First-principles data

1. RuIr in R-3m, (11-20) surface, 8.0 Å film: PBEsol specific surface energy 3.42 J/m2
2. C11b NbSi₂: LDA DOS within ~0.2 eV of E_F 0.317 states/eV per atom, Fermi velocity averaged over the Fermi surface 6.652 10⁵ m/s
3. Hf₃O₈Zr in Pmm2: PBE cell volume per atom 20.7 Å³ per atom
4. PtPdSi2 in P21/m: PBEsol formation enthalpy -0.70 eV/atom
5. Li4PCl in R-3m, (11-20) surface, 8.4 Å film: PBEsol specific surface energy 0.42 J/m2
6. Sb₂Se₂Te in R3̄m, freestanding sheet, number of layers: 1: PBE+D3 ionization energy 5.42 eV
7. hexagonal Li3P in P63/mmc, (10-10) surface, 10.9 Å film: HSE06 calculated minimum direct band gap 0.873 eV
8. brookite (O₂Ti), (010) facet, d_slab = 9.3 Å: PBE specific surface energy 0.79 J/m2 [measured: O2Ti (brookite, Pbca): mean surface energy 1 J/m² (calorimetry)]
9. Al2O3 in P3121, (0001) surface, 8.3 Å film: PBEsol ionization energy 7.01 eV
10. AlAs₃GaIn(010) in Imm2, d_slab = 8.2 Å: PBE+D3 (remark: doubtful: it includes the strain energy of another functional's geometry) specific surface energy 0.73 J/m2
11. AuLiSn, (101̄0) thin film, around 8 Å in thickness: RPBE WF 4.39 eV
12. BiLiSeTe(100) in Pmn2₁, d_slab = 4.5 Å: optB88-vdW calculated band gap 1.24 eV
13. AlAsN₂O(010) in Cc, d_slab = 8.7 Å: PBEsol ionization energy 6.40 eV
14. AlC₂Ta₃ MAX phase, B-for-C substitution, 1-in-16 replacement: PBE energy of substitution 0.19 eV
15. CdHg₂NiPb₂(112̄0) in R3̄m, d_slab = 9.3 Å: PBE calculated band gap 0.00 eV
16. B3 MgO: PBE cell length a 4.607 Å, density 2.737 g/cm^3, nearest-neighbor distance averaged over all atoms 1.995 Å, shortest interatomic distance d_min 1.995 Å [measured: MgO (periclase, Fm-3m): density 3583 kg/m³]
17. O₆Si₂Ti in C222: PBE+U calculated maximum gap around the Fermi energy 4.430 eV, calculated electronic gap between occupied and empty levels 4.430 eV
18. BaO₉Sr₂Ti₃ in P3̄m1: r2SCAN cell length a 5.577 Å, lattice parameter c 6.824 Å
19. 2H-AgGaO2 in P63/mmc, neutral Ga vacancy, 32-atom cell: HSE06 calculated maximum gap around the Fermi energy 0.774 eV, calculated electronic gap between occupied and empty levels 0.000 eV, total spin magnetic moment of the cell 3 μB, maximum local spin moment 0.418 μB [measured: undoped AgGaO2 (β, cristobalite type): band gap 2.18 eV]
20. Sn3SSe5, P substituting for Se (site 4 of 5) in a sheet, 1 in 15: r2SCAN WF 6.26 eV
21. Hf₂S₅Se₃Sn₂ in Pm: r2SCAN+D3(BJ) density 5.694 g/cm^3, nearest-neighbor distance averaged over all atoms 2.574 Å, cell length a 6.473 Å, unit cell dimension b 3.684 Å, lattice parameter c 12.13 Å, angle between the a and c axes of the conventional cell 91.15 °
22. Pt2SSe3 in P3m1, Sb substituting for Se (site 3 of 3), 16.7% Sb: PBE+D3(BJ) cell length a 3.753 Å, lattice parameter c 9.531 Å, average of the 3 shortest interatomic distances from the doping site 2.618 Å, ΔV_atom/V_atom 1.403 %
23. wurtzite MgTe, neutral Mg vacancy defect, -0.5% biaxial strain in the (0001) plane, 36-atom supercell: PBE total spin magnetic moment of the cell 2 μB, maximum local spin moment 0.201 μB
24. Cu₃KS₂ in C2/m, neutral S antisite on the Cu site (10-fold site), 36-atom simulation cell: PBEsol calculated maximum gap around the Fermi energy 0.822 eV, calculated electronic gap between occupied and empty levels 0.000 eV [measured: undoped Cu3KS2 (C2/m): band gap 1.46 eV (powder, UV-vis absorption)]